According to PBEsol, B incorporated on the C sublattice (next to 3 Nb and 3 Ta) in Ti<sub>2</sub>NbTa<sub>2</sub>C<sub>5</sub> [No. 160] (20% B) has a lattice constant a of 3.124 Å, a lattice constant c of 38.21 Å, a mean distance from the doped site to its 6 nearest neighbours of 2.255 Å and a change in volume per atom of 1.732 %.

According to PBE, neutral Ta on the Nb site in ordered HfTa<sub>0.5</sub>Nb<sub>0.5</sub>C<sub>2</sub> [No. 10] (32-atom cell, from the pure elements) has a formation energy of -0.2 eV.

According to PBE, the (110) surface plane of thortveitite-type cadmium pyrovanadate (16.6 Å film) has a surface energy of 0.3 J/m².

According to r2SCAN, CoNiGeSi [No. 26] has a lattice constant a of 3.259 Å, a lattice constant b of 5.843 Å, a lattice constant c of 5.197 Å, a density of 7.328 g/cm³, a mean distance to the nearest neighbour of 2.285 Å and a shortest distance between two atoms of 2.273 Å.

At the LDA level, W substituting for Nb (3-fold site) in Nb3C2I [P-3m1] (8.33% W) shows a density of states within about 0.4 eV of the Fermi level of 0.503 states/eV per atom.

According to WC, the (010) surface plane of Fe<sub>2</sub>SbAsS<sub>2</sub> [No. 2] (10.8 Å film) (remark: doubtful) has a work function of 4.5 eV.

According to WC, Sb incorporated on the Si sublattice (site 3 of 4) in silicon carbide [No. 8] (1 in 16) has a net spin moment of the cell of 0.999 μB and a largest spin moment on one atom of 0.093 μB.

At the PBEsol level, zincblende aluminum arsenide shows a volume of 23 Å³ per atom. Experiment gives it a volume of 22.67 Å³/atom (diffraction).